BaPbSn2O6 (I-42m); SevenNet-0 (machine-learned potential); heat of formation: -1.83 eV per atom
ordered Sb2Se1.5Te1.5 (C2/m, no. 12); rev-vdW-DF2; heat of formation: -0.19 eV per atom
ZrTa2Ga9 (C2/m); PET-OMat-S (machine-learned potential); heat of formation: -0.26 eV per atom
In2GeSiO7 (Cm, no. 8); SevenNet-0 (machine-learned potential); heat of formation: -1.97 eV per atom
Sc2YInAl2N6 (P1, no. 1); PBE; heat of formation: -1.21 eV per atom
ordered In0.2Ga0.8As (I-4, no. 82); PET-MAD-S 1.6+D3(BJ) (machine-learned potential); heat of formation: -0.42 eV per atom
rock-salt indium phosphide (Fm-3m, no. 225); PET-OMAD-S (machine-learned potential); heat of formation: -0.02 eV per atom; vs experiment: InP (F-43m): formation enthalpy = -75 kJ/mol (298 K, thermochemical tables)
titanium palladium silicide (TiPdSi2) (Pmn2_1, no. 31); PET-MAD-S 1.6 (machine-learned potential); heat of formation: -0.51 eV per atom
RhCo2Ni intermetallic (Pmm2, no. 25); AM05 (remark: doubtful: it includes the strain energy of another functional's geometry); heat of formation: 0.06 eV per atom
spinel Fe2MnO4 (Fd-3m); r²SCAN (remark: not the ground state; doubtful: it includes the strain energy of another functional's geometry); heat of formation: -1.65 eV per atom; vs experiment: formation enthalpy = -1226 kJ/mol (cubic, 298 K)
Pd3Li intermetallic (Pm-3m, no. 221); PET-OMat-S (machine-learned potential); heat of formation: -0.28 eV per atom
Mg8SnSi2Ge (I4/mmm); MACE-MPA-0 (machine-learned potential); heat of formation: -0.17 eV per atom